crystal & space group & system & method & remark & result & expt. \\
\hline
tetragonal Ir2NiSn & P4/mmm & - & PBEsol & - & elastic Debye temperature 354.3 K & - \\
MgTiFe4 & F-43m & +1% uniaxial strain along [111] & r²SCAN+rVV10 & doubtful & density of states within about 0.2 eV of the Fermi level 0.972 states/eV per atom; spin polarisation near the Fermi level -66.31 %; largest spin moment on one atom 2.514 μB; orbital moment of the most magnetic element 0.047 μB; energy relative to the unstrained cell 0.759 meV/atom; uniaxial stress, positive in tension 1.995 GPa & - \\
tetragonal barium molybdate(VI) & I4_1/a & under 16 GPa pressure & HSE06 & - & calculated band gap 5.6 eV & BaMoO4 (scheelite, I41/a) at ambient pressure: optical gap = 4.47 eV (powder, ball-milled 30 min at 850 rpm, crystallite size 27 nm, UV-Vis absorption) \\
tetragonal Ir3Rh5 & P4/mmm & - & HSE06 & doubtful: it includes the strain energy of another functional's geometry & formation energy 0.0 eV/atom & - \\
tetragonal Mn2InGa & P4/mmm & - & r2SCAN & doubtful & volume 16 Å³/atom & - \\
monoclinic Ta3Si5Ge & C2 & - & r²SCAN-L & - & calculated band gap 0.0 eV & - \\
cubic BaSrScFeO6 & F-43m & - & PBEsol+DMFT & - & calculated band gap 1.9 eV & - \\
Ni2AuZn & I4/mmm & - & r2SCAN & - & volume 13 Å³/atom & - \\
orthorhombic dichromium phosphide & Pnma & - & PET-OMat-S (machine-learned potential) & - & volume 12 Å³/atom & Cr2P (Imm2): volume = 12.10 Å³/atom (diffraction) \\
monoclinic RbAlS2 & C2/c & - & PBEsol & - & Poisson's ratio (Hill average) 0.284; longitudinal speed of sound in a polycrystal 3.354 km/s; transverse speed of sound in a polycrystal 1.843 km/s; elastic Debye temperature 202.3 K & - \\
trigonal MgCd3SeTe3 & P3m1 & (0001) biaxial strain, ε = -1.2% & HSE06 & - & lattice constant a 4.494 Å; lattice constant c 15.00 Å; density 5.209 g/cm³; mean distance to the nearest neighbour 2.747 Å; shortest distance from Mg to its first shell of neighbours 2.767 Å; longest distance from Mg to its first shell of neighbours 2.797 Å & - \\
tetragonal NbW7 & P4/mmm & +2.4% [110] uniaxial strain & HSE06 & - & density of states within about 0.2 eV of the Fermi level 0.291 states/eV per atom; energy relative to the unstrained cell 12.72 meV/atom; uniaxial stress, positive in tension 10.40 GPa & - \\
rhombohedral Pb3HgTe4 & R-3m & - & PET-MAD-S 1.6 (machine-learned potential) & - & formation energy -0.4 eV/atom & - \\
tetragonal LuAu2O4 & I4_1/a & - & r2SCAN & - & density 11.96 g/cm³; mean distance to the nearest neighbour 2.124 Å; lattice constant a 5.936 Å; lattice constant c 9.972 Å; mean distance from the Au site to its 4 nearest neighbours 2.094 Å & - \\
orthorhombic Ta3Co5 & Cmmm & - & HSE06 & doubtful: it includes the strain energy of another functional's geometry & formation energy 0.2 eV/atom & - \\
triclinic C7H8N2O2 & P-1 & - & DSH & - & calculated band gap 4.6 eV & - \\
rhombohedral Pd2NiSi4 & R-3m & - & r2SCAN & - & density 6.157 g/cm³; mean distance to the nearest neighbour 2.394 Å; lattice constant a 3.712 Å; lattice constant c 26.02 Å; mean distance from the Si site to its first shell of neighbours 2.489 Å & - \\
tetragonal diiron phosphide & I4/mcm & - & r2SCAN & - & volume 11 Å³/atom & Fe2P (P-62m): volume = 11.46 Å³/atom (diffraction) \\
triclinic C16H10ZnN4O2 & P-1 & -1.2% [100] uniaxial strain & HSE06+D3 & - & longest distance from H to its first shell of neighbours 1.086 Å; mean transverse strain 0.574 % & - \\
orthorhombic AgTeS2 & Pmn2_1 & - & LDA & doubtful: it includes the strain energy of another functional's geometry & formation energy 0.0 eV/atom & - \\
monoclinic AuAs3O8 & C2/m & - & r2SCAN & doubtful & hole mass (harmonic mean over directions) 3.915 m_e & - \\
orthorhombic molybdic anhydride & - & (010) biaxial strain, ε = +0.8% & HSE06 & - & calculated smallest direct gap 4.298 eV & MoO3 (orthorhombic alpha-MoO3, Pnma): smallest direct gap = 3.2 eV (nanostructure, diffuse reflectance spectroscopy) \\
trigonal KMgBiBr6 & P312 & under 3 GPa pressure & BLYP & doubtful & hole mass (harmonic mean over directions) 2.857 m_e & - \\
monoclinic C3H6Te & P2_1/c & - & r²SCAN+D3(BJ) & - & formation energy 0.0 eV/atom & - \\
Sr2ZnH6 & P-3m1 & - & PBEsol & - & elastic Debye temperature 468.6 K & - \\
InGaS2Se & Cmc21 & - & r2SCAN & - & hole mass (harmonic mean over directions) 0.821 m_e & - \\
rhombohedral lithium indate & R-3m & - & ωB97X & - & volume 13 Å³/atom & - \\
Ta2NbC3 & I4/mmm & - & AM05 & - & density of states within about 0.4 eV of the Fermi level 0.303 states/eV per atom & - \\
orthorhombic Sc5Bi & Cmmm & - & PBEsol & - & lowest optical phonon at the zone centre (negative if imaginary) 89.28 cm⁻¹ & - \\
orthorhombic MnFe2PtNi2 & Pmmm & - & PBEsol & - & calculated band gap 0.0 eV & - \\
monoclinic HgClI & P2_1/m & - & HSE06 & - & calculated band gap 2.7 eV & - \\
tetragonal barium lithium orthosilicate & I-42m & - & r²SCAN+rVV10 & doubtful & hole mass (harmonic mean over directions) 1.221 m_e & - \\